First-principles data

compound	space group	system	functional	remark	volume [Å³ per atom]	experiment
Al2 Ru3 W1	#123	-1% (100) biaxial strain	DFT-r2SCAN	-	14	-
ordered Rb₀.₂₅K₀.₅Na₀.₂₅Br	#10	-	PET-MAD-S 1.6 (machine-learned potential)	-	35	-
B2 N1 P1	#115	-	DFT-PBEsol	-	9	-
Cu1 Pd1 Sr2	#160	-1% (112̄0) biaxial strain	CHGNet 0.3.0 (machine-learned potential)	-	32	-
Al5 As6 Ga1	#21	-	GFN1-xTB (tight binding)	-	22	-
In3 Sb1 Se2	#139	uniaxial [110] strain of +2.4%	MACE-MPA-0 (machine-learned potential)	-	27	-
In2Ga2As3Sb	P3m1	-1.6% uniaxial strain along [1-100]	DFT-r2SCAN	-	27	-
NaAgF2	P21/m	-	DFT-r2SCAN	-	13	-
Ca1 Mg2 Se3	#71	-	vdW-DF2	-	24	-
As1 Li1 Mg1 Pt1	#216	-	rev-vdW-DF2	-	16	-
ordered Cd₀.₂₅Mg₀.₇₅Se₀.₅S₀.₂₅Te₀.₂₅	#8	-	PET-OMAD-S (machine-learned potential)	-	27	-
Ag1 Ge2 Pd1 Sr1	#22	-	DFT-HSE06	-	21	-
Ni2 Ti1 W1 Zn2	#164	-	AM05	-	13	-
half-Heusler LiZnAs	F-43m	-	MS-PBEl	-	17	-
Al3 Cu1 Ru2	#65	pressure: 7.5 GPa	DFT-PBEsol	-	13	-
Cl2 Cr1 O2 Sr2	#139	-	DFT-HSE06	not the ground state	18	-
CaInAlF6	P312	-	DFT-HSE06	-	17	-
Ba1 La1 N1 O1	#160	-	MACE-MPA-0 (machine-learned potential)	-	20	-
SnFe3Ge2	P6/mmm	-1.5% uniaxial strain along [11-20]	DFT-r2SCAN	-	16	-
Au3 In1 Sc4	#166	pressure: 4.5 GPa	PET-OMat-S (machine-learned potential)	-	20	-
H4 S3 Se1 Sr2	#8	-	rVV10	-	22	-
Ag1 Pd1 Ta1	#40	-	HISS	-	16	-
Cu1 In2 Li1 Te4	#121	-	DFT-PBEsol	-	31	-
Hf1 Se2 Sn1 Te2	#164	-	r2SCAN+D3(BJ)	-	28	-
GaGeBi	R-3m	-	DFT-HSE06	-	29	-
Al3 In3 N1 P5	#156	uniaxial [11̄00] strain of +1%	DFT-PBEsol	-	21	-
C1 Ge5 Si2	#35	pressure: 4 GPa	DFT-PBEsol	-	18	-
Ge1 P2 Zn1	#115	-	optB86b-vdW	-	20	Ge1 P2 Zn1 (I-42d): volume 20.05 Å³/atom (diffraction)
In1 O4 V1	#63	-	PET-OMat-S+D3(BJ) (machine-learned potential)	-	14	volume 13.53 Å³/atom (diffraction)
Ag1 Cu4 Ti1	#216	-	r2SCAN+SOC	-	13	-
As1 Ta2	#189	-	BEEF-vdW	-	17	-
NbAl2Mn3	P4/mmm	-	DFT-HSE06	-	16	-